Calculated properties

crystal  space group  case  observed  method  remark  result
EuCoGe3  I4mm  -  -  PBEsol+U+SOC  -  magnetic moment per atom 1.4 Bohr magnetons per atom
α-PbO2-type GeO2  Pbcn  -0.75% biaxial strain in the (001) plane  unstrained GeO2 (rutile, P42/mnm): band gap = 4.68 eV (10 K, optical absorption)  LAK  -  calculated band gap 3.1 eV
PtSnSeS2  C2/m  -0.75% biaxial strain in the (010) plane  -  rVV10  -  lowest q = 0 optical phonon frequency ν_opt (minus sign if imaginary) 26.38 cm^-1
SrCdSSe  R3m  -  -  PET-OMat-S+D3(BJ) (machine-learned potential)  without LO-TO splitting  ω_max(Γ) 219 cm^-1